DFT results

CaAlH [#129] was studied in DFT (r2SCAN), where its calculated bandgap energy equals 0.00 eV.
Within DD-RSH-CAM, lithium metaborate [#122] is found to have a calculated bandgap energy of 11.68 eV. When LiBO2 (P21/c) is measured, the optical gap is 7.56 eV (vacuum-UV transmission cutoff).
PaO2(IO3) [#31] was studied in hybrid DFT (HSE06), where its calculated bandgap energy equals 4.29 eV.
Within hybrid DFT (HSE06), Be2TiO4 [#122] is found to have a calculated bandgap energy of 4.47 eV.
potassium tetrabromogallate [#40] was studied in r2SCAN+rVV10, where its calculated bandgap energy equals 4.20 eV.
NaBaPdH3 [P63/mmc] was studied in GW (G0W0@r2SCAN), where its calculated bandgap energy equals 2.66 eV.
Within DD-r2SCANH with spin-orbit coupling, Ca7Hg5O6Br12 [#6] is found to have a calculated bandgap energy of 4.65 eV.
Within hybrid DFT (HSE06), NaWO2N [#108] is found to have a calculated bandgap energy of 2.03 eV.
Within hybrid DFT (HSE06), Cd6PdO8 [#225] is found to have a calculated bandgap energy of 1.51 eV.
TlCuBe2Te4 [Pc] was studied in hybrid DFT (HSE06), where its calculated bandgap energy equals 0.81 eV.
Within r2SCAN+rVV10, PdGaO2 [#166] is found to have a calculated bandgap energy of 0.00 eV.
NaSbP2Se6 [#4] was studied in G0W0 with spin-orbit coupling, where its calculated bandgap energy equals 2.65 eV.
LiCa3NbN4 [#52] was studied in r2SCANh, where its calculated bandgap energy equals 3.41 eV.
Within hybrid DFT (HSE06), K2Ge3O7 [C2/c] is found to have a calculated bandgap energy of 4.36 eV.
perovskite strontium tin oxide [#62] was studied in an optimally tuned hybrid with spin-orbit coupling, where its calculated bandgap energy equals 4.27 eV. Experimentally, it has a band gap of 3.93 eV.
Within r2SCAN+rVV10, Li2BaGeSe4 [#121] is found to have a calculated bandgap energy of 1.70 eV. Experiment gives Li2BaGeSe4 (I-42m) a band gap of 2.4 eV (powder).